First-principles data

trigonal PtCuAl<sub>3</sub> (P3m1), neutral Cu on the Al site (CuAl) (next to 3 Cu and 3 Pt), pure-element reservoirs, 30-atom supercell
functional: DFT (LDA)
remark: doubtful: it includes the strain energy of another functional's geometry
formation energy E<sub>f</sub>: 0.74 eV

tetragonal Ga<sub>3</sub>PSb<sub>2</sub> (I-4m2), (100) slab, 8.5 Å thick film
functional: PBEsol+D3
conduction band minimum below the vacuum level: 4.28 eV

rhombohedral Mg<sub>3</sub>Zn<sub>2</sub>O<sub>5</sub> (R-3m), neutral Zn on the Mg site (ZnMg) (site 1 of 2), pure-element reservoirs, 40-atom supercell
functional: DFT (LDA)
remark: doubtful: it includes the strain energy of another functional's geometry
formation energy E<sub>f</sub>: 2.74 eV

cubic PbGe (F-43m)
functional: DFT-PBEsol
electronic density of states near the Fermi level (within about 0.4 eV): 0.181 states/eV per atom
maximum zone-centre vibrational frequency of the computational cell: 182.9 cm⁻¹

rhombohedral ScSbSeTe<sub>2</sub> (R3m), two-dimensional crystal, 1-layer slab
functional: PBE+D3(BJ)
formation energy: -0.67 eV atom⁻¹

trigonal HfSSe (P3m1), two-dimensional crystal, 1-layer slab
functional: PBE+D3(BJ)
cleavage energy E<sub>cl</sub>: 0.41 J/m^2

trigonal Ga<sub>4</sub>Al<sub>2</sub>PAs<sub>5</sub> (P3m1), Ti on the Ga site (TiGa) (site 4 of 4), substitution level 1/12
functional: DFT-PBEsol
unit-cell edge length a: 3.975 angstrom
c-axis lattice parameter: 19.69 angstrom
average bond length at the dopant site (4 nearest neighbors): 2.475 angstrom
relative variation of the volume per atom: 0.631 %

3R-copper scandium oxide, (10-10) slab, 5.5 Å thick film
functional: DFT-PBEsol
ionization potential: 5.33 eV

trigonal LiIO<sub>3</sub> (lithium iodate) (P3), neutral F interstitial (F<sub>i</sub>), periodic cell with 30 atoms
functional: hybrid DFT (HSE06)
calculated widest DOS gap near the Fermi level E<sub>F</sub>: 3.600 eV
calculated energy of the lowest unoccupied state relative to the highest occupied state: 0.745 eV
total spin moment per cell: 0.988 μB
largest single-site spin moment (m<sub>max</sub>): 0.151 μB
experiment: undoped LiIO3 (P63): optical gap = 4.0 eV (single crystal, approximate one-photon absorption edge)

ZrN, (10-10) film, about 8 Å thick, with Hf for the outermost Zr
functional: r2SCAN+rVV10
electronic density of states near the Fermi level (within about 0.2 eV): 0.358 states/eV per atom

orthorhombic perovskite magnesium metagermanate, (001) slab, 5.0 Å thick film
functional: DFT (r2SCAN)
ionization potential: 6.45 eV

AuPdSn<sub>2</sub>, thin film exposing the (11-20) face, ca. 8 Å thick, outermost tin exchanged for indium
functional: DFT-PBE
electronic density of states near the Fermi level (within about 0.2 eV): 0.538 states/eV per atom

trigonal TiMoC (P3m1)
functional: DFT-PBEsol
formation energy: -0.52 eV atom⁻¹

CdZn2Se3 (P3m1), Cl substituting for Se (next to 3 Cd and 1 Zn), 1 in 12
functional: DFT (LDA)
unit-cell edge length a: 4.029 angstrom
c-axis lattice parameter: 10.11 angstrom
average bond length at the dopant site (4 nearest neighbors): 2.616 angstrom
relative variation of the volume per atom: 0.867 %

rhombohedral BiFeO3 (R3c)
functional: PBE+U
largest single-site spin moment (m<sub>max</sub>): 4.269 μB
experiment: ordered moment = 3.8 μB (for Fe, approximate)

hexagonal Ga<sub>2</sub>TeSe (P6<sub>3</sub>mc), two-dimensional crystal, 2-layer slab
functional: HSE06@PBE
calculated band gap: 1.65 eV
experiment: GaTe0.5Se0.5 (alloy, monoclinic, C2/m): band gap = 1.8 eV (nanostructure, photoluminescence)

pyrochlore lanthanum dititanate (Fd-3m), neutral Li interstitial (Li<sub>i</sub>), pure-element reservoirs, 44-atom supercell
functional: DFT-PBEsol
formation energy E<sub>f</sub>: 0.28 eV

SnGeSe4, sheet
functional: DFT-PBE
conduction band minimum below the vacuum level: 5.55 eV

In2Ga2SSe3 (Cm), sheet, 1 layer
functional: PBE+rVV10L
remark: doubtful
conduction band minimum below the vacuum level: 4.45 eV

orthorhombic TiSe (titanium(II) selenide) (Pnma), (001) slab, 9.4 Å thick film
functional: DFT-PBE
calculated band gap: 0.00 eV

cubic Co<sub>4</sub>CuSi<sub>7</sub> (P-43m)
functional: DFT-PBE
formation energy: -0.35 eV atom⁻¹

rhombohedral La<sub>2</sub>PbSnO<sub>6</sub> (R-3), neutral La-site vacancy (VLa), periodic cell with 30 atoms
functional: SCAN
calculated widest DOS gap near the Fermi level E<sub>F</sub>: 1.787 eV
calculated energy of the lowest unoccupied state relative to the highest occupied state: 0.000 eV

trigonal TiWTaC<sub>3</sub> (P3m1), (11-20) slab, 4.6 Å thick film
functional: DFT-PBEsol
electronic density of states near the Fermi level (within about 0.2 eV): 0.590 states/eV per atom

tetragonal InHF<sub>2</sub> (P4/mmm), neutral H interstitial (H<sub>i</sub>), pure-element reservoirs, 32-atom supercell
functional: SevenNet-l3i5 (machine-learned potential)
formation energy E<sub>f</sub>: 2.43 eV

monoclinic MgCd<sub>2</sub>ZnHg<sub>2</sub>O<sub>6</sub> (Cm)
functional: DFT (r2SCAN)
remark: doubtful: it includes the strain energy of another functional's geometry
mixing enthalpy with respect to Cm MgCd<sub>2</sub>Zn<sub>3</sub>O<sub>6</sub> and Cm MgCd<sub>2</sub>Hg<sub>3</sub>O<sub>6</sub>: 7.820 meV/atom

cubic Li<sub>4</sub>Zn<sub>3</sub>CdAs<sub>4</sub> (P-43m)
functional: PBE+D3(BJ)+U
bulk modulus: 60 GPa

hexagonal LuThAl<sub>6</sub> (P-6m2), (11-20) slab, 15.7 Å thick film
functional: DFT-PBEsol
electron work function: 3.84 eV

orthorhombic Hf<sub>2</sub>SiGeO<sub>8</sub> (Immm)
functional: DFT-PBEsol
calculated band gap: 1.53 eV

titania(B), (100) slab, 11.5 Å thick film
functional: hybrid DFT (HSE06)
conduction band minimum below the vacuum level: 4.07 eV
experiment: TiO2 (rutile, P42/mnm): electron affinity = 3.9 eV (approximate)

O3-NaCoO2 (R-3m), (11-20) surface, 4.4 Å film
functional: DFT-PBE
average nearest-neighbor distance ⟨d<sub>NN</sub>⟩: 1.981 angstrom
separation of the film's two opposite outermost atomic planes: 3.552 angstrom
shortest nearest-neighbor distance: 1.813 angstrom

orthorhombic tridymite (silicon dioxide) (C222<sub>1</sub>)
functional: DFT (LDA)
calculated band gap: 5.35 eV
experiment: SiO2 (phase not stated): band gap = 9.0 eV (300 K)

tetragonal TiWAgCu<sub>2</sub> (I4mm), (110) slab, 7.7 Å thick film
functional: DFT (r2SCAN)
electron work function: 4.13 eV